InCu3O2 (indium copper oxide) (R-3m, rhombohedral) / r2SCAN / bulk elastic modulus: 56 GPa
MgHg2MnTe4 (magnesium mercury manganese telluride) (P-4m2, tetragonal) / WC (remark: not the ground state) / magnetic moment: 0.62 Bohr magnetons per atom
GeSiCSn (Cc), at 5 GPa / PBEsol / wavenumber of the lowest-lying optical phonon at the Brillouin zone centre (negative if imaginary): 88.44 cm^-1
LiRh2Si (lithium rhodium silicide) (Fm-3m, cubic) / AM05 / wavenumber of the lowest-lying optical phonon at the Brillouin zone centre (negative if imaginary): 231.2 cm^-1
LaAlTa2O8 (lanthanum aluminum tantalum oxide) (Cmmm, orthorhombic) / r²SCAN+rVV10 / directionally averaged hole effective mass (harmonic mean): 2.794 mₑ
GeSi7C8 (F-43m, cubic) / HSE12 / calculated band gap: 2.59 eV
Cd5STe4 (R3m), -0.8% uniaxial strain along [1-100] / HSE06 / average lateral strain: 0.263 %
Ta3Sn (Pm-3n) / r2SCAN / formation energy per atom: -0.08 eV atom⁻¹
rock-salt InAs (Fm-3m), -1.5% uniaxial strain along [110] / r2SCAN / calculated density: 6.909 g cm⁻³ / average distance from each atom to its closest neighbor: 2.831 Å / shortest As–X distance (X in the first shell): 2.831 Å / maximum first-shell As–neighbour separation r_max: 2.845 Å / average lateral strain: 0.447 % [experimental value: unstrained InAs (F-43m): density 5.68 g/cm³ (300 K)]
Ga3AlBAs5 (Imm2, orthorhombic) / GFN1-xTB (tight binding) / mean atomic volume: 21.1 Å^3/atom
Be2PN3 (Cmc21, orthorhombic) / MACE-MPA-0 (machine-learned potential) (remark: without LO-TO splitting) / top zone-centre optical mode: 1004 cm^-1
Sb4Te4SeS (P2/m) / r²SCAN+D3(BJ) / mean atomic volume: 30.4 Å^3/atom
CdSiN2 (I-42d, tetragonal) / DD-RSH-CAM / calculated band gap: 3.38 eV
trilithium niobate (I4/mmm, tetragonal), (110) in-plane biaxial strain of +1.5%, no out-of-plane cell relaxation / r2SCAN / total energy per atom referenced to zero strain: 3.377 meV atom⁻¹ / average in-plane stress (tensile positive): 3.933 GPa
PdCoO2 delafossite, (10-10)-plane biaxial strain: -1.6% / optB88-vdW / mean atomic volume: 10.4 Å^3/atom
CaZnGa2Si (calcium zinc gallium silicide) (Imm2, orthorhombic) / mBEEF / DOS near EF (about ±0.2 eV): 0.201 states/eV per atom
YAgS2 (yttrium silver sulfide) (P-421m, tetragonal) / HSE06 / formation energy per atom: -1.55 eV atom⁻¹
tricopper silicide (P63/mmc, hexagonal) / PBEsol / basal-plane resistivity due to electron-phonon scattering at 300 K: 6.443 μΩ cm / c-axis ρe-ph at 300 K: 5.584 μΩ cm / e-ph coupling constant: 0.272 / 300 K electron mean free path: 14.67 nm [experimental value: Cu3Si (phase not stated): resistivity 53 μΩ cm (film, 293 K)]
Mn2CoSn3 intermetallic (Cmmm, orthorhombic) / HSEsol (remark: without LO-TO splitting) / top zone-centre optical mode: 268 cm^-1
Ir2CuTa intermetallic (Fm-3m, cubic) / PBEsol / formation energy per atom: -0.37 eV atom⁻¹
BaZnGe (barium zinc germanide) (P63/mmc, hexagonal), (0001)-plane biaxial strain: +2.4% / optB88-vdW / DOS near EF (about ±0.2 eV): 0.204 states/eV per atom
CaMg2AsP (P-3m1, trigonal), superlattice with 2/2 periodicity / PET-MAD-S 1.6 (machine-learned potential) / formation energy per atom: -1.14 eV atom⁻¹
monoclinic SiAs (C2/m), at 3 GPa / LDA / calculated minimum direct band gap: 0.349 eV [experimental value: SiAs (C2/m) at ambient pressure: band gap 1.45 eV (powder, diffuse reflectance)]
Cs4Cd2SnSi (cesium cadmium tin silicide) (Amm2, orthorhombic) / HSE06 / mean atomic volume: 44.8 Å^3/atom